DFT results

Calculations on Cu2HfGa [Fm-3m] with r2SCANh yield a mass per unit volume of 10.77 g/cm³ and an energy relative to the most stable decomposition products of 68 meV/atom. With DFT-r2SCAN, we obtain for Cu$_2$SiTe$_2$S [Cmc2$_1$] a net spin moment of 0.00 μB per atom. Calculations on cobalt rhodium oxide [Fd$\bar{3}$m] with DFT-HSE06 yield a theoretical band gap of 2.74 eV. With DFT-r2SCAN, we obtain for a (01$\bar{1}$8) slab of NbHf$_4$N$_5$ [R$\bar{3}$m] a WF of 3.41 eV. With r2SCAN+rVV10, we obtain for EuGeBr [P$\bar{3}$m1] a volume of 28.5 A^3/atom. With DFT-PBEsol, we obtain for a (20$\bar{2}$1) slab of NiAs-type titanium monosulphide a specific surface energy of 1.48 J m⁻². With DFT-r2SCAN, we obtain for Ir$_2$Y$_5$O$_{12}$ [C2/m] a shear modulus of elasticity of 70 GPa and a modulus of elasticity in tension of 185 GPa. With RPBE, we obtain for SnCdLi$_2$Se$_4$ [Pna2$_1$] (remark: relaxed again to a volume 10% larger than its try's) a ΔE_H (RPBE) of 0.76 eV. Calculations on Sn$_3$Mn$_2$O$_8$ [C2/m] (element: O, face: (0 0 1)) with r2SCAN+U yield an energy to create one oxygen vacancy on a crystal facet of 1.30 eV. Calculations on a (130) slab of LaGeBi [Cmcm] with DFT-r2SCAN yield a WF of 3.56 eV. With DFT-r2SCAN, we obtain for a (001) slab of BiSc$_2$O [P4/nmm] a WF of 3.23 eV. Calculations on matlockite-type barium bromide fluoride [P4/nmm] (spin-unpolarized) with r2SCAN+rVV10 yield a volume of 25.0 A^3/atom. In experiments on BaBrF (P4/nmm), the volume is 25.20 Å³/atom (diffraction).